Computed values

hexagonal ditantalum nitride (No. 162) by r²SCAN -> formation energy -1.03 eV per atom; vs measured: formation enthalpy = -270.7 kJ/mol, or -0.9352 eV/atom (298.15 K, combustion bomb calorimetry)
Na$_{2}$PbNiO$_{4}$ (No. 12) by r²SCAN+U -> formation energy -1.46 eV per atom
Nd$_{8}$Th (No. 139) by r²SCAN+rVV10 -> formation energy 0.03 eV per atom
CuHgZnAlTe$_{4}$ (No. 82) by r²SCAN+rVV10 -> formation energy -0.37 eV per atom
Cu2HgSnSe4 (P-421m) by r²SCAN+rVV10 -> formation energy -0.30 eV per atom
ordered K$_{0.75}$Na$_{0.25}$NbO$_{2}$F$_{2}$ (No. 11) by r²SCANh -> formation energy -3.11 eV per atom
ZnZrN$_{2}$ (No. 33) by r²SCAN -> formation energy -1.06 eV per atom
LiNiRhSb (No. 129) by PBEsol -> formation energy -0.43 eV per atom